DFT results

* ordered In0.5Ga0.5N in #156, -1% uniaxial strain parallel to [0001]: HSE06 calculated band gap 1.53 eV; vs experiment: In0.5Ga0.5N (alloy, wurtzite, P63mc): band gap 1.75 eV (film, 295 K, optical absorption)
* Sc3N2 (scandium nitride) in #12: BLYP calculated band gap 0.00 eV
* ordered Mg0.75Zn0.25O in #139: vdW-DF calculated band gap 2.53 eV
* Sr4ZnO5 in I4, on the lattice of Ca4ZnO5: HSE06 calculated band gap 4.79 eV
* AgSbS in Pmn21, on the lattice of CuSbS: WC calculated band gap 0.00 eV
* Ta-Nb-Au compound TaNb6Au in #200: BEEF-vdW calculated band gap 0.00 eV
* ordered Rb0.5Na0.5AuSe0.5S0.5 in #38: HSE06 calculated band gap 2.44 eV
* Rh4S3OCl4 in P3m1: BEEF-vdW (remark: doubtful: it relaxed to a cell whose proportions differ from the given one's by over 8%) calculated band gap 1.06 eV